DFT results

Calculations on tetragonal LaMn2Si2C (P4/mmm, No. 123) (spins ferromagnetic) with PBEsol yield a V/N of 13.6 Å³/atom.
Calculations on MgTe (F-43m) (at 4.5 GPa) with SevenNet-0 (machine-learned potential) yield a V/N of 31.0 Å³/atom. Measurements on MgTe (P63mc) at ambient pressure find a volume of 33.00 Å³/atom (diffraction).
With MACE-MPA-0 (machine-learned potential), we obtain for monoclinic Ca2ZnSb2 (C2/m, No. 12) (+2% biaxial strain in the (010) plane) a V/N of 28.5 Å³/atom.
With r2SCAN+rVV10, we obtain for cubic Cr2Ir (Fd-3m, No. 227) a V/N of 12.1 Å³/atom.
Calculations on CuAl2-type iron digermanide (+3% uniaxial strain along [100]) with PBEsol yield a V/N of 14.1 Å³/atom.
Calculations on ScSb3Se4Te2 (Cm) (-3% uniaxial strain along [010]) with HSE06+D3 yield a V/N of 28.8 Å³/atom.
Calculations on L10 CoPt (P4/mmm) with WC yield a V/N of 13.0 Å³/atom. Experimentally, it has a volume of 13.34 Å³/atom (diffraction).
Calculations on InTe (Fm-3m) (-2.4% uniaxial strain along [111]) with PET-OMAD-S (machine-learned potential) yield a V/N of 28.9 Å³/atom. Experiment gives unstrained InTe (Fm-3m) a volume of 29.22 Å³/atom (diffraction).
With PET-OMat-S (machine-learned potential), we obtain for orthorhombic WRu6Si5 (Cmmm, No. 65) a V/N of 13.2 Å³/atom.
With HSE06, we obtain for trigonal Ca2Ni3CuGaSi (P3m1, No. 156) a V/N of 17.7 Å³/atom.
With PBEsol, we obtain for cubic LiTmNiSn (F-43m, No. 216) a V/N of 16.9 Å³/atom.
Calculations on CuCr2S4 (C2/m) with PET-OMat-S (machine-learned potential) (remark: not the ground state) yield a V/N of 15.6 Å³/atom. Experimentally, CuCr2S4 (Fd-3m) has a volume of 16.91 Å³/atom (diffraction).
Calculations on PbSnMgSe3 (Imm2) with r2SCAN yield a V/N of 26.0 Å³/atom.
Calculations on NpFe2Si2 (I4/mmm) with r2SCAN (remark: doubtful: it relaxed to a cell whose proportions differ from the given one's by over 8%) yield a V/N of 15.8 Å³/atom.
With PET-OMat-S (machine-learned potential), we obtain for hexagonal Hf3IrAu2Al3 (P-62m, No. 189) (at 8 GPa) a V/N of 17.1 Å³/atom.
Calculations on tetragonal Ta2AuNiCu2In2 (P-4m2, No. 115) with r2SCAN yield a V/N of 15.9 Å³/atom.
With rVV10, we obtain for hexagonal palladium sulfide (PdS) (P63/mmc, No. 194) a V/N of 17.1 Å³/atom. Experiment gives PdS (P42/m) a volume of 17.08 Å³/atom (diffraction).
With r2SCAN, we obtain for rhombohedral HgCd3STe3 (R3m, No. 160) a V/N of 32.7 Å³/atom.
With r2SCAN, we obtain for orthorhombic ThTeF2 (Pmmn, No. 59) a V/N of 19.5 Å³/atom.
Calculations on orthorhombic NbRu4Al3 (Cmmm, No. 65) with PBEsol yield a V/N of 13.8 Å³/atom.
With rVV10, we obtain for trigonal SnHfMoS6 (P3m1, No. 156) a V/N of 21.6 Å³/atom.
Calculations on orthorhombic ErRu2GeC (Cmcm, No. 63) with PBEsol yield a V/N of 15.2 Å³/atom.
Calculations on β-tin monosulfide (Cmcm, No. 63) (+2% biaxial strain in the (001) plane) with PET-OMAD-S (machine-learned potential) yield a V/N of 23.6 Å³/atom. In the lab, unstrained SnS (Pnma) shows a volume of 24.31 Å³/atom (diffraction).
Calculations on orthorhombic MgHgZnTe3 (Imm2, No. 44) with SevenNet-l3i5+D3(BJ) (machine-learned potential) yield a V/N of 32.1 Å³/atom.
Calculations on B2 IrAl (+0.75% biaxial strain in the (111) plane) with optB88-vdW yield a V/N of 14.0 Å³/atom.
Calculations on orthorhombic Fe5RuPd4 (Cmmm, No. 65) (-3% biaxial strain in the (100) plane) with PBEsol yield a V/N of 12.6 Å³/atom.
With PBEsol, we obtain for orthorhombic Nb7C2N5 (Immm, No. 71) (Immm order with 43% unlike pairs) a V/N of 10.7 Å³/atom.
Calculations on Pt2NiCuAl6 (P3m1) with r2SCAN yield a V/N of 15.1 Å³/atom.
Calculations on perovskite-type CeRh3B with r2SCAN yield a V/N of 15.0 Å³/atom. When it is measured, the volume is 14.56 Å³/atom (diffraction).
With PET-OMat-S (machine-learned potential), we obtain for tetragonal CrCo4Ga3 (P4/mmm, No. 123) (at 12 GPa) a V/N of 11.2 Å³/atom.
Calculations on tetragonal Zr2TiC2 (P4/mbm, No. 127) with PET-OMAD-S (machine-learned potential) yield a V/N of 12.7 Å³/atom.
Calculations on downeyite (selenium dioxide) (at 3 GPa) with rev-vdW-DF2 yield a V/N of 13.5 Å³/atom. Experiment gives SeO2 (P42/mbc) at ambient pressure a volume of 14.58 Å³/atom (139 K, diffraction).